DFT results

GGA-PBEsol predicts that Ba3HfTi2O9 (space group P4/mmm) has an average volume per atom of 13.1 A^3/atom.
GGA-PBEsol gives beta-Nb2N an average volume per atom of 13.2 A^3/atom.
PET-OMat-S (machine-learned potential) gives ScTaSbP (space group P-6m2) ([1-100] axis strained uniaxially by +2.4%) an average volume per atom of 20.1 A^3/atom.
GGA-PBEsol gives rock-salt TiC (space group Fm-3m) an average volume per atom of 9.9 A^3/atom. Measurements on it find a volume of 10.13 Å³/atom (diffraction).